Ca(ClO2)2 (space group C2) by r2SCAN meta-GGA → volume 19 Å3/atom [measured: Ca(ClO2)2 (Ccce): volume = 14.84 Å³/atom (293 K, diffraction)]
TlInS2-III by r2SCAN+rVV10 → crystal density 6.71 g/cm^3, formation energy ΔEcp relative to the most competing phases -30 meV atom⁻¹, cohesive energy 3.50 eV atom⁻¹
PtGa (space group Pnma, orthorhombic) by r2SCAN meta-GGA → magnetic moment per atom 0.0 μ_B/atom
HgTeO3 (space group Pnma) by HSE06 hybrid DFT → calculated direct gap Eg^dir 3.88 eV